Calculated properties

Q: What does DFT-PBEsol give for TiNi3Al2 (#123)?
A: The mean atomic volume is 12.2 Å3/atom.

Task: estimate the DFT-PBEsol result for aluminium phosphate (AlPO4) (#4) (under biaxial strain of +2.4% in the (001) plane).
Answer: mean atomic volume 16.4 Å3/atom
In the lab, unstrained AlPO4 (P3121) shows a volume of 12.86 Å³/atom (diffraction).

Q: What does DFT (r2SCAN) give for Ba2AgCu (#160) (under biaxial strain of -2% in the (11-20) plane)?
A: The mean atomic volume is 38.0 Å3/atom.

Q: What does optB88-vdW give for HfTiAg (P4/nmm)?
A: The mean atomic volume is 18.7 Å3/atom.

Q: What does DFT (r2SCAN) give for La2NiSn (R3m)?
A: The mean atomic volume is 25.4 Å3/atom.

Task: estimate the DFT-PBEsol result for Ta2Ag (I4/mmm).
Answer: mean atomic volume 17.3 Å3/atom

Q: What does PET-OMat-S (machine-learned potential) give for Cu3VS3Se (#160) (ε_[11-20] = +0.75%, uniaxial)?
A: The mean atomic volume is 20.4 Å3/atom.

Task: estimate the PET-OMat-S (machine-learned potential) result for NaLi2AsBr6 (#148).
Answer: mean atomic volume 28.2 Å3/atom

Q: What does PET-OMat-S (machine-learned potential) give for Lu2Rh2Sb (#71)?
A: The mean atomic volume is 20.4 Å3/atom.

Q: What does hybrid DFT (HSE06) give for Cs2RbTlCl4 (#139)?
A: The mean atomic volume is 39.8 Å3/atom.

Task: estimate the DFT-PBEsol result for GaAl2N3 (Immm) (at 6 GPa).
Answer: mean atomic volume 8.5 Å3/atom

Task: estimate the r²SCAN+SOC result for In2AlGaS4 (#121).
Answer: mean atomic volume 22.9 Å3/atom

Q: What does r²SCAN+D3(BJ) give for ScAuTe3 (#36)?
A: The mean atomic volume is 27.5 Å3/atom.

Task: estimate the hybrid DFT (HSE06) result for YAg2 (#139).
Answer: mean atomic volume 21.6 Å3/atom

Task: estimate the r²SCAN+rVV10 result for Na2Li2SSe (#99).
Answer: mean atomic volume 18.4 Å3/atom

Q: What does HSE06+D3(BJ) give for CuBr3 (#12)?
A: The mean atomic volume is 24.7 Å3/atom.

Task: estimate the DFT (r2SCAN) result for CaCuO2 (P4/mmm) (-0.8% biaxial strain in the (110) plane).
Answer: mean atomic volume 11.5 Å3/atom

Task: estimate the LAK result for Y3HfO (#221).
Answer: mean atomic volume 23.6 Å3/atom

Q: What does PET-MAD-S 1.6 (machine-learned potential) give for Ti2Au2InGa3 (#69)?
A: The mean atomic volume is 16.8 Å3/atom.

Task: estimate the DFT (r2SCAN) result for Ta2Co (#140) (under biaxial strain of -1% in the (110) plane).
Answer: mean atomic volume 15.2 Å3/atom
Experimentally, unstrained Ta2Co (I4/mcm) has a volume of 15.49 Å³/atom (diffraction).

Q: What does HSE03+SOC give for SrZnGa (#44)?
A: The mean atomic volume is 24.2 Å3/atom.

Q: What does TM give for TaPd2 (#71)?
A: The mean atomic volume is 15.4 Å3/atom.
In the lab, it shows a volume of 15.36 Å³/atom (diffraction).

Q: What does SCAN+rVV10 give for Ca2Zn2GeSn (#187)?
A: The mean atomic volume is 22.9 Å3/atom.

Task: estimate the WC result for NiCuSb2 (#164).
Answer: mean atomic volume 18.1 Å3/atom
In experiments on it, the volume is 18.26 Å³/atom (diffraction).

Task: estimate the DFT-PBEsol result for MgPb2SnSe4 (#12) (at 1 GPa).
Answer: mean atomic volume 25.5 Å3/atom

Task: estimate the DFT-PBEsol result for NaMoTl2F6 (#225).
Answer: mean atomic volume 15.8 Å3/atom
In the lab, NaMoTl2F6 (Fm-3m) shows a volume of 16.17 Å³/atom (diffraction).

Q: What does DFT (r2SCAN) give for IrNiSn4 (#123)?
A: The mean atomic volume is 20.7 Å3/atom.

Q: What does SOGGA give for MgHg3SeTe3 (#160) (under biaxial strain of +1.6% in the (0001) plane)?
A: The mean atomic volume is 33.0 Å3/atom.

Q: What does MS0 give for HfO2 (C2/m)?
A: The mean atomic volume is 14.3 Å3/atom.
In experiments on HfO2 (P21/c), the volume is 11.53 Å³/atom (diffraction).

Q: What does vdW-DF2 give for PdCuGa2 (Fm-3m)?
A: The mean atomic volume is 16.7 Å3/atom.

Q: What does r²SCAN+D3(BJ) give for HfZrS4 (#10)?
A: The mean atomic volume is 22.8 Å3/atom.

Task: estimate the vdW-DF-cx result for InAl2N3 (#44) (under biaxial strain of +0.5% in the (010) plane).
Answer: mean atomic volume 12.1 Å3/atom